{"formula": "HfAl3", "sg": "Pm-3m", "case": "at 12 GPa", "xc": "r2SCAN+SOC", "theoretical band gap [eV]": 0.00, "lab value": "HfAl3 (I4/mmm) at ambient pressure: band gap = 0 eV (metallic, no gap)"}
{"formula": "Ga4InSbP4", "sg": "No. 8", "xc": "PET-MAD-S 1.6+D3(BJ) (machine-learned potential)", "bulk modulus B [GPa]": 71}
{"formula": "Zr2Al3", "sg": "Fdd2", "xc": "PET-OMAD-S (machine-learned potential)", "volume per atom [Å³ per atom]": 18.3}
{"formula": "NbTaSc6O2", "sg": "No. 225", "xc": "WC", "remark": "doubtful: it includes the strain energy of another functional's geometry", "Sc3NbO–Sc3TaO mixing energy (Pm-3m endmembers as reference) [meV/atom]": -0.423}
{"formula": "scheelite-type ScVO4", "sg": "I41/a", "case": "-0.75% biaxial strain in the (001) plane", "xc": "DFT-r2SCAN", "volume per atom [Å³ per atom]": 10.3, "lab value": "unstrained ScVO4 (I41/amd): volume = 11.72 Å³/atom (diffraction)"}
{"formula": "SrBa2O3", "sg": "No. 63", "case": "under 6 GPa", "xc": "DD-RSH-CAM", "theoretical minimum direct band gap [eV]": 5.342}
{"formula": "Ru3W2Ta4", "sg": "No. 164", "xc": "DFT (LDA)", "E_form [eV/atom]": -0.10}
{"formula": "NbTa2C2", "sg": "No. 15", "xc": "HISS", "theoretical band gap [eV]": 0.00}
{"formula": "Ga5P3AsSb", "sg": "R3m", "xc": "DFT-PBEsol", "bulk modulus B [GPa]": 71}
{"formula": "TiZrBa2S6", "sg": "No. 225", "xc": "DFT-PBEsol", "bulk modulus B [GPa]": 80}
{"formula": "Cu3AsTe4", "sg": "I-42m", "case": "-1% uniaxial strain along [100]", "xc": "DFT-HSE06", "theoretical band gap [eV]": 0.00}
{"formula": "Co4PdPt3", "sg": "I4/mmm", "xc": "DFT-r2SCAN", "volume per atom [Å³ per atom]": 13.3}
{"formula": "InScSb2S6", "sg": "No. 160", "case": "+3% biaxial (0001) strain at constant perpendicular cell length", "xc": "r2SCAN+rVV10", "theoretical band gap [eV]": 0.79}
{"formula": "half-Heusler CoTiSb", "sg": "No. 216", "case": "-2% strain applied along the [110] axis", "xc": "DFT-r2SCAN", "frequency of the lowest Γ-point optical mode (negative values denote imaginary frequencies) [cm⁻¹]": 234.6, "orientation-averaged phonon thermal conductivity at room temperature [W/m·K]": 25.98, "orientation-averaged phonon thermal conductivity at room temperature for isotopically pure material [W/m·K]": 26.71, "lab value": "CoTiSb (half-Heusler, F-43m): thermal conductivity = 25 W/(m K) (323 K, undoped)"}
{"formula": "TlHgAs3O6", "sg": "No. 146", "xc": "MACE-MPA-0 (machine-learned potential)", "frequency of the lowest Γ-point optical mode (negative values denote imaginary frequencies) [cm⁻¹]": 40.59}
{"formula": "CaGe3S4", "sg": "No. 6", "case": "+2.4% biaxial (010) strain at constant perpendicular cell length", "xc": "r2SCAN+rVV10", "remark": "doubtful: this method may have relaxed the cell to another structure than the given one", "frequency of the lowest Γ-point optical mode (negative values denote imaginary frequencies) [cm⁻¹]": 38.53}